DFT results

PET-OMat-S (machine-learned potential) run on TiNbCN (P21/m) finished: lowest zone-center optical phonon frequency (negative if imaginary) = 145.0 cm^-1
PET-OMAD-S+D3(BJ) (machine-learned potential) run on LuNbO4 (C2/m) finished: average volume per atom = 15 A^3/atom
PBEsol run on BeCd4S2Se3 (Imm2) finished: ΔE_f = -0.6 eV per atom
PBEsol+D3(BJ) run on BaSrCa2O4 (Cmmm) (remark: doubtful) finished: average electron effective mass = 0.54 m_e
SevenNet-l3i5 (machine-learned potential) run on SrKCO3F (P-6m2) finished: average volume per atom = 17 A^3/atom; vs observed: volume 16.07 Å³/atom (293 K, diffraction)
vdW-DF2 run on Zn3Cu2Ta (P4/mmm) finished: density of states within about 0.2 eV of the Fermi energy = 0.421 states/eV per atom, shear modulus (VRH average) = 32.46 GPa, isotropic Young's modulus in the Voigt–Reuss–Hill (VRH) scheme = 87.47 GPa, elastic constant C11 = 159.2 GPa, elastic constant C12 = 59.32 GPa, elastic constant C13 = 89.87 GPa
PBEsol run on Cd2MgS2Se (I-4m2), (001) plane strained biaxially by +0.8% finished: average volume per atom = 25 A^3/atom
LDA run on ZnCdRb2As2 (P-6m2) finished: average volume per atom = 28 A^3/atom